1. γ-SnF2 (P41212): MS2 (remark: doubtful: it includes the strain energy of another functional's geometry) E_form -2.22 eV per atom [lab value: SnF2 (C2/c): formation enthalpy = -672.1 kJ/mol (at 298 K, by solution calorimetry)]
2. cubic MnCs2H6 (Fm-3m): revPBE (remark: doubtful: it includes the strain energy of another functional's geometry) E_form -0.05 eV per atom
3. monoclinic ZrSi2N4 (P2_1/m): PET-OMat-S (machine-learned potential) E_form -1.16 eV per atom
4. Pd2GeSi (Pmn21): PET-MAD-S 1.6 (machine-learned potential) E_form -0.45 eV per atom